DFT results

## La2Ti2O7 [Cmc21], +3.6% shear strain between [010] and [100]
DFT (PBEsol) results
strain energy per atom: 3.682 meV/atom
shear stress τ: 2.628 GPa

## AgCrWS$_{4}$ [P2/m]
MACE-MPA-0 (machine-learned potential) results
incompressibility: 45 GPa

## HfSnSSe3, sheet, on the lattice of HfTiSSe3
DFT-LDA results
remark: doubtful
workfunction: 5.78 eV

## ordered ZnGa$_{1.5}$Al$_{0.5}$O$_{4}$ [R$\bar{3}$m]
MACE-MPA-0 (machine-learned potential) results
elastic stiffness c44: 68.29 GPa
Hill-averaged Poisson ratio: 0.303
aggregate compressional wave velocity V$_{P}$: 6.999 km s⁻¹
aggregate shear-wave velocity V$_{S}$: 3.722 km s⁻¹
Θ$_{D}$ (elastic): 564.4 K

## SnSiO4 [C2]
LAK results
electron effective mass: 0.58 m_e

## Mg3Ru2 [P4132], -1% biaxial strain in the (001) plane
DFT (PBE) results
density: 5.494 g/cm^3
mean NN distance: 2.692 angstrom
shortest bond length from Ru to its first coordination sphere: 2.529 angstrom
largest Ru–ligand distance in the first coordination shell: 2.976 angstrom
strain component in the direction normal to (001): 1.027 %

## lanthanum lutetium oxide [P3m1], (0001)-plane biaxial strain: +2%
PET-OMat-S (machine-learned potential) results
mean atomic volume: 15.0 Å³ per atom

## In3BN4 [P3m1]
r2SCAN meta-GGA results
directionally averaged hole effective mass (harmonic mean): 0.192 m_e

## ThAu$_{2}$Al$_{2}$ [P4/nmm]
DFT (PBEsol) results
ΔH$_{f}$: -0.73 eV per atom

## ordered W$_{0.25}$Mo$_{0.75}$Te$_{2}$ [P$\bar{6}$m2]
r²SCAN+rVV10 results
theoretical E$_{gap}$: 0.82 eV

## LiLu$_{4}$FeO$_{8}$ [Cmmm]
PBE+U results
lattice parameter along the a axis: 5.204 angstrom
lattice parameter b: 11.64 angstrom
c: 5.191 angstrom

## HfTiCr2N4 [P2/m]
LDA (VWN) results
DOS within ~0.2 eV of E$_{F}$: 0.301 states/eV per atom
degree of spin polarisation around E$_{F}$: -45.75 %
maximum local spin moment: 2.027 μ_B

## beta-manganese(IV) oxide, (001)-plane biaxial strain: -1%
PET-OMat-S (machine-learned potential) results
strain energy per atom: 2.080 meV/atom
mean in-plane stress (negative in compression): -3.473 GPa

## PtAl [P3m1]
DFT (PBE) results
DOS within ~0.2 eV of E$_{F}$: 0.386 states/eV per atom

## hexagonal diamond Si [P63/mmc]
Tersoff (force field) results
mean atomic volume: 20.0 Å³ per atom
measured: Si (Fd-3m): volume 20.02 Å³/atom (diffraction)

## TaHfC2 [C2/m]
PET-MAD-S 1.6 (machine-learned potential) results
Voigt–Reuss–Hill shear modulus: 156.4 GPa
Hill Young's modulus E$_{H}$: 384.7 GPa
Hill-averaged Poisson ratio: 0.230
aggregate compressional wave velocity V$_{P}$: 5.729 km s⁻¹
aggregate shear-wave velocity V$_{S}$: 3.394 km s⁻¹
Θ$_{D}$ (elastic): 492.7 K
measured: TaHfC2 (alloy, Fm-3m): Young's modulus 559.3 GPa